crystal & space group & system & theory & remark & result & experimental value \\
\hline
tetragonal rutile SnO$_2$ & - & - & DD-RSH-CAM & - & calculated min. direct gap 3.974 eV & band gap = 3.5 eV (approximate) \\
BaSrAg2S2Se & Cm & - & PET-OMat-S (machine-learned potential) & - & E$_{form}$ -1.20 eV per atom & - \\
KCsBr$_2$ & #225 & - & AFQMC & - & cohesive energy 3.084 eV per atom & - \\
Pt$_2$LaMg$_2$ & #139 & - & r²SCAN & - & product of resistivity and electron mean free path along the c direction 11.90 10⁻¹⁶ Ω m² & - \\
AlK$_2$LiCl$_6$ & #225 & - & HSE03 & - & calculated band-gap energy 5.29 eV & - \\
Ta$_2$ZnN$_4$ & #227 & - & r²SCAN & - & E$_{form}$ -0.99 eV per atom & - \\
Ti$_6$N & #65 & - & revTPSS & - & atomic volume 14.9 Å^3/atom & - \\
Mo$_4$CoNb & #35 & biaxially strained by +1.6% in the (001) plane & HISS & - & density of electronic states g(E) within roughly 0.2 eV on either side of the Fermi level 0.427 states/eV per atom; E$_{strained}$ − E$_{unstrained}$ 9.558 meV atom⁻¹; average in-plane normal stress (+ tensile, − compressive) 5.825 GPa & - \\
CaMgSe$_2$ & #160 & - & GGA-PBEsol & doubtful & harmonic mean of the directional hole effective masses 1.251 m_0 & - \\
MgCa$_3$PNI$_2$ & #6 & - & r²SCAN & - & mean bond length between the N site and its 6 nearest neighbours 2.500 angstrom & - \\
AuAgS$_2$ & #12 & under uniaxial strain of +1% in the [100] direction & rVV10 & - & lowest zone-centre optic mode frequency (negative when imaginary) 48.19 cm-1 & - \\
ordered SiS0.5Te0.5Se & No. 8 & - & r2SCAN+D3(BJ) & doubtful & harmonic mean of the directional hole effective masses 1.643 m_0 & - \\
Ga$_2$AlInAs$_4$ & #82 & - & r²SCAN & - & maximum phonon frequency at Γ (simulation cell) 343.9 cm-1; excess enthalpy over a mechanical mixture of I-42m InGa$_3$As$_4$ and I-42m InAl$_3$As$_4$ 1.751 meV atom⁻¹ & - \\
Ge$_3$Si$_5$ & #160 & - & HSE12s+SOC & - & calculated min. direct gap 1.417 eV & - \\
B2 ZnSc & - & - & LDA & - & incompressibility 92 GPa & - \\
NiCu6Zn & P4/mmm & - & r²SCAN & - & atomic volume 11.5 Å^3/atom & - \\
AlNb$_4$TiC$_2$ & #187 & - & GGA-PBEsol & without LO-TO splitting & top zone-centre optical mode 644 cm-1 & - \\
PbSrS$_2$ & #166 & - & GGA-PBEsol & - & E$_{form}$ -1.37 eV per atom & - \\
Cu$_2$STe & #160 & - & LDA & - & E$_{form}$ -0.12 eV per atom & - \\
Sr6SnSiO2 & Fm-3m & - & r²SCAN & - & atomic volume 26.5 Å^3/atom & - \\
MoHgF$_6$ & #166 & - & GGA-PBEsol & - & lowest zone-centre optic mode frequency (negative when imaginary) 15.35 cm-1 & - \\
Al$_3$Ga$_2$P$_4$As & #44 & - & LDA & - & atomic volume 20.4 Å^3/atom & - \\
Co$_3$ZnGe$_2$ & #191 & - & HSE03 & - & magnetic moment per atom 0.63 μB per atom & - \\
Al$_3$GaN$_4$ & #156 & - & WC & - & calculated band-gap energy 3.30 eV & Al0.75Ga0.25N (alloy, wurtzite, P63mc): band gap = 5.25 eV (film, 300 K, deep-UV photoluminescence) \\
HgCu$_2$GeS$_2$Te$_2$ & #42 & biaxially strained by +0.8% in the (010) plane & HSE & doubtful & calculated min. direct gap 0.627 eV & - \\
wurtzite MgTe & #186 & uniaxial strain ∥ [11-20]: -3%, transverse dimensions constant & HSE & without LO-TO splitting & top zone-centre optical mode 276 cm-1 & - \\
Ga$_2$Zn$_2$MgO$_6$ & #160 & - & r2SCAN+D3(BJ) & doubtful: it includes the strain energy of another functional's geometry & E$_{form}$ -2.05 eV per atom & - \\
Al$_2$Ga$_2$In$_3$As$_7$ & #160 & - & PBE0 & - & calculated band-gap energy 1.39 eV & - \\
CuAl2-type FeGe$_2$ & - & pressure: 3 GPa & MACE-MPA-0 (machine-learned potential) & without LO-TO splitting & top zone-centre optical mode 265 cm-1 & - \\
Cs$_2$TeSOF$_4$ & #8 & - & DD-RSH-CAM+SOC & - & calculated band-gap energy 5.80 eV & - \\
MgAg2SnTe4 & I-4 & -1.2% uniaxial strain along [100] & GGA-PBEsol & - & atomic volume 32.6 Å^3/atom & - \\
Ba4SeTe3 & Pmmm & at 4.5 GPa & GGA-PBEsol & doubtful & static dielectric constant ε$_0$ 12.5 & - \\